EuGe2-type barium disilicide / TM / average volume per atom 24.4 Å^3/atom; vs experiment: volume 25.20 Å³/atom (diffraction)
TiNbSnC in P-6m2 / MS2 / average volume per atom 15.0 Å^3/atom
VMn$_2$Al in Fm-3m / SevenNet-0 (machine-learned potential) / average volume per atom 12.3 Å^3/atom
Ga2GeSe in I-42d, at 6 GPa / DFT-PBEsol / average volume per atom 21.7 Å^3/atom
La$_6$N$_2$O$_2$Se$_3$S in Cm / DFT-r2SCAN / average volume per atom 24.1 Å^3/atom
Sc$_2$ZnAl in Fm-3m / rVV10 / average volume per atom 19.1 Å^3/atom
ordered Hf$_{0.5}$Zr$_{0.5}$B$_2$ in Pmmm / PET-OMAD-S (machine-learned potential) / average volume per atom 9.9 Å^3/atom
Cu4TeSe5 in I4/m / DFT-PBEsol / average volume per atom 18.0 Å^3/atom
Sc2S in P-3m1 / vdW-DF-cx / average volume per atom 20.2 Å^3/atom
MgIr2ZnGa2 in P-3m1 / DFT (LDA) / average volume per atom 14.0 Å^3/atom
ordered Si$_{0.1}$Ge$_{0.9}$ in I-4m2, uniaxial strain ε = +1.6% along [110] / Tersoff (force field) / average volume per atom 22.5 Å^3/atom
HgPbF$_6$ in R-3 / AM05 / average volume per atom 15.2 Å^3/atom
Hg2Zn3Se4Te in R3m, -1% biaxial strain in the (0001) plane / DFT-HSE06 / average volume per atom 26.5 Å^3/atom
HRhTe$_2$ in Pmn2$_1$ / r2SCAN+D3(BJ) / average volume per atom 22.0 Å^3/atom
Ti$_3$W$_2$Zn in Cmmm / DFT-PBEsol / average volume per atom 15.3 Å^3/atom
lanthanum nitride in F-43m / DFT-PBEsol / average volume per atom 21.3 Å^3/atom; vs experiment: LaN (Fm-3m): volume 18.50 Å³/atom (diffraction)
CdZn$_2$Te$_3$ in Cmc2$_1$ / DFT-PBEsol / average volume per atom 29.9 Å^3/atom
Sn$_2$ZnN in C2/m / DFT-r2SCAN / average volume per atom 17.9 Å^3/atom
Ba$_2$Cu$_2$HfSe$_3$S$_2$ in C2/m / HISS / average volume per atom 24.2 Å^3/atom
KAgCdSeS in P-1 / WC (remark: doubtful: it relaxed to a cell whose proportions differ from the given one's by over 8%) / average volume per atom 26.4 Å^3/atom
MnP-type tungsten phosphide in Pnma, uniaxial strain ε = -1% along [100] / DFT-PBEsol / average volume per atom 14.2 Å^3/atom; vs experiment: unstrained WP (Pnma): volume 14.39 Å³/atom (diffraction)
ScSbS2 in P1 / DFT-PBEsol / average volume per atom 24.0 Å^3/atom
BaCaAg$_2$Te$_2$F$_2$ in P4mm, at p = 1 GPa / PET-OMat-S (machine-learned potential) / average volume per atom 23.1 Å^3/atom
Mg2C3 in C2/m, +2.4% uniaxial strain along [001] / DFT-HSE06 / average volume per atom 10.9 Å^3/atom